DFT results

CsRbTe in P-62m by HSE => calculated E$_g$^dir 2.43 eV
Ni$_3$Sb in I4/mmm, non-spin-polarized by r²SCAN => mean atomic volume 12.6 A^3/atom; vs measured: Ni3Sb (Pmmn): volume 13.02 Å³/atom (diffraction)